Simulation summary

Within r²SCAN, N_{O} (4-fold site) in rhombohedral In6WO12 (R-3) (x_N = 8.33%) is found to have a theoretical widest gap near the Fermi level of 1.359 eV and a theoretical gap between filled and empty levels of 1.359 eV.
Li_{Si} in orthorhombic CuSiO3 (Pmma) (x_Li = 25%) was studied in PBE0 (remark: not the ground state), where its theoretical widest gap near the Fermi level equals 1.875 eV, its net spin moment of the cell equals 3 μB and its largest spin moment on one atom equals 0.575 μB. In experiments on undoped CuSiO3 (dehydrated dioptase, R-3), the band gap is 3.52 eV (powder, 300 K, UV-VIS reflectance).
Neutral K_{i} in trigonal KInW2O8 (P-3m1) (supercell of 36 atoms) was studied in HSE06, where its theoretical widest gap near the Fermi level equals 5.767 eV, its theoretical gap between filled and empty levels equals 0.000 eV, its net spin moment of the cell equals 1 μB and its largest spin moment on one atom equals 0.109 μB.
Br_{Cl} (3-fold site) in triclinic NaAgCl6 (P-1) (1-in-24 replacement) was studied in HSE06+D3(BJ), where its theoretical widest gap near the Fermi level equals 2.364 eV and its theoretical gap between filled and empty levels equals 1.961 eV.